Calculated properties

AgSe (space group C2/m)
functional: r²SCAN+rVV10
formation energy: -0.07 eV/atom

YFe2B2 (space group I4/mmm)
functional: r2SCAN
volume: 11.9 Å³/atom

SnZn2PbO6 (space group R-3)
functional: r²SCAN+rVV10
net magnetic moment: 0.00 μB/atom

ZnRuNa2H6 (space group Fm-3m)
functional: r2SCAN
formation energy: -0.18 eV/atom

Si: the Si(001) surface with 1 C and 2 H added, and 2 Si removed, structure 63a100
functional: PBEsol
energy from the start: -1.09 eV

CuBr (space group P63/mmc)
functional: r²SCAN+rVV10
volume: 21.3 Å³/atom
measured: CuBr (F-43m): volume = 23.03 Å³/atom (diffraction)

RhAcSi (space group P213), (201) facet
functional: r2SCAN
surface energy: 1.31 J/m2

NiFeSi (space group Pnma), no spin
functional: r2SCAN
formation energy: -0.19 eV/atom

KCl3 (space group P-3c1)
functional: r²SCAN+rVV10
calculated least direct gap: 2.61 eV

MgTh (space group Pm-3m)
functional: r2SCAN
formation energy: 0.09 eV/atom

GaP:Be ([Be] = 10^19.1 cm⁻³, growth temperature 900 °C, anion share 0.35)
functional: HSE (33% exact exchange) with charged-cell correction
acceptor level: 0.0392 eV

ThBi2O5 (space group R-3m)
functional: r2SCAN
net magnetic moment: 0.00 μB/atom